Calculated properties

InAu2Sb in P4/mmm, +1% uniaxial strain along [100]
functional: PET-MAD-S 1.6 (machine-learned potential)
elastic strain energy: -0.175 meV/atom
uniaxial stress (+ tensile, − compressive): -0.194 GPa

tetragonal CH4N2O in P4/nmm
functional: RS-DDH
computed smallest direct gap: 8.329 eV

cubic NbNaO3 in Pm-3m
functional: WC
V/N: 12.3 Å3/atom
experiment: volume = 12.24 Å³/atom (diffraction)

hexagonal CuAuSr2P2 in P-6m2
functional: HISS
remark: without LO-TO splitting
top zone-centre optical mode: 263 1/cm